orthorhombic Nd4O4Se3 (space group No. 38) by r2SCAN → atomic volume 20 Å³/atom [experimental value: volume = 19.66 Å³/atom (293 K, diffraction)]
Cu2O containing 10^18 Na atoms/cm³, grown at 880 °C and anion richness 1 (0 = anion-poor, 1 = anion-rich) by VASP (PBEsol) → EA − EV 0.145 eV
Sr4Ca2Se3Cl6 (space group P31m) by rev-vdW-DF2 → density ρ 3.42 g/cc
monoclinic Pd6B (space group No. 15) by r2SCAN → net magnetic moment μ 0.0 μ_B/atom
Ga2AsSb model by HSE with spin-orbit coupling, exact exchange interpolated by composition → lowest indirect valley (X or L) energy above the direct valley 0.130 eV
Na2ThP2 (space group R-3m) by r2SCAN → calculated bandgap energy 1.3 eV
C15 NaPt2 (space group Fd-3m) by PBE → density ρ 12.61 g/cc, energy above the convex hull of competing phases -221 meV per atom, cohesive energy (E_coh) 4.41 eV/atom, N(EF) 0.37 per eV per atom
trigonal Bi2UO6 (space group No. 164), element: O, temperature: 1200, vacancies: 2 by PET-OMat corrected by r2SCAN, by classical dynamics → log10 of the O tracer diffusion coefficient (or its upper bound) at 1200 K with 2% O vacancies, from MD with a DFT-corrected potential -5.33 cm²/s, log O-ion conductivity (or upper bound) at 1200 K with 2% O vacancies 0.59 log₁₀ of S/cm